First-principles data

rhombohedral LuAsO3 (space group R-3, No. 148) by r2SCAN+rVV10 => magnetization M 0.00 μB/atom
CsNaSe (space group P63/mmc) by r2SCAN+rVV10 => volume 34.8 Å^3/atom [observed: CsNaSe (P4/nmm): volume 33.56 Å³/atom (diffraction)]
tetragonal Ba2GdTaO6 by r2SCAN => energy released on CO2 uptake 1.78 eV per molecule, CO2 uptake by weight in the first reaction step 7.2 %
trigonal PbS2 (space group P-3m1, No. 164) by r2SCAN+rVV10 => crystallographic density D_x 6.18 g/cm³, cohesive energy E_c 3.17 eV atom⁻¹
triclinic H3AsO4 (space group P1, No. 1), non-spin-polarized by r2SCAN+rVV10 => volume 9.1 Å^3/atom
orthorhombic Mn6Fe3Se10 (space group C222, No. 21) by r2SCAN => volume 24.6 Å^3/atom
trigonal MnNbBr6 (space group P312, No. 149) by r2SCAN+U+rVV10 => volume 29.1 Å^3/atom
cubic VI2 (space group Fd-3m, No. 227) by r2SCAN+rVV10 => heat of formation -0.85 eV atom⁻¹ [observed: VI2 (P-3m1): formation enthalpy -262 kJ/mol (298 K)]
orthorhombic KCu2TaSe4 (space group Ama2, No. 40) by HSE06 => calculated band gap E_g 2.49 eV
monoclinic double perovskite Sr2CaMoO6 by r2SCAN => crystallographic density D_x 4.90 g/cm³, formation energy with respect to competing phases -31 meV/atom, cohesive energy E_c 5.77 eV atom⁻¹
trigonal NbSi2N4 (space group P-3m1, No. 164) by r2SCAN+rVV10 => heat of formation -1.18 eV atom⁻¹
trigonal Li2IrAuZn2 (space group P-3m1, No. 164) by r2SCAN => bulk modulus K 93 GPa
tetragonal LuUO4 (space group P4/mbm, No. 127), gap: HSE06, wavelength: 589, thickness: 500 by r2SCAN with independent particles and HSE06's gap, at 589 nm => sub-direct-gap refractive index n(589 nm) 2.30, optical birefringence at λ = 589 nm (provided ħω is below the direct bandgap) 0.166
B11C58N11 (space group Pm) by r2SCAN+rVV10 => crystallographic density D_x 2.30 g/cm³, formation energy with respect to competing phases 29 meV/atom, cohesive energy E_c 7.47 eV atom⁻¹
monoclinic WTcCl7 (space group C2/m, No. 12) by r2SCAN+U => heat of formation -1.01 eV atom⁻¹
tetragonal SrCuF4 (space group I4/mcm, No. 140) by PBEsol => calculated smallest direct gap 1.42 eV
K2NiF4 (space group I4/mmm) by HSE06 => maximum local magnetic moment 1.75 Bohr magnetons, μ_0M_s 0.00 T, magnetic energy difference ΔE = E_other − E_FM (lowest-energy other order) -46 meV per magnetic atom [observed: ordered moment 2 μB (K2NiF4 type, for Ni)]
monoclinic ordered UAs0.5P0.5 (space group C2/c, No. 15) by r2SCAN => crystallographic density D_x 9.88 g/cm³, formation energy with respect to competing phases 13 meV/atom, cohesive energy E_c 5.56 eV atom⁻¹, D(E_F) 0.64 per eV per atom
orthorhombic Ti3Pt3ZnSb2 (space group Imm2, No. 44) by r2SCAN => volume 19.1 Å^3/atom
orthorhombic Fe2NiSi6 (space group Cmmm, No. 65) by PBE => heat of formation -0.31 eV atom⁻¹
rhombohedral CaLaV2O6 (space group R32, No. 155), double counting: following, kelvin: 600 by PBEsol+DMFT at 600 K, paramagnetic => energy gap from paramagnetic DMFT 0.0 eV, mass enhancement m*/m from DFT+DMFT 2.6, linear specific-heat coefficient γ (DMFT, per f.u.) 33.4 mJ/(mol K²), maximum persistent local moment μ_loc (one Cartesian component, paramagnetic DMFT) 1.0 Bohr magnetons, largest instantaneous local magnetic moment along one axis from DMFT 1.77 Bohr magnetons
tetragonal K2MoCl6 (space group P4/mnc, No. 128) by r2SCAN+U+rVV10 => maximum local magnetic moment 1.44 Bohr magnetons, μ_0M_s 0.00 T, magnetic energy difference ΔE = E_other − E_FM (lowest-energy other order) -3 meV per magnetic atom
hexagonal RbS (space group P-62m, No. 189) by r2SCAN+rVV10 => magnetization M 0.00 μB/atom
tetragonal Zr2CrH6 (space group I4/mmm, No. 139) by r2SCAN => crystallographic density D_x 5.24 g/cm³, formation energy with respect to competing phases 7 meV/atom, cohesive energy E_c 3.63 eV atom⁻¹, D(E_F) 0.17 per eV per atom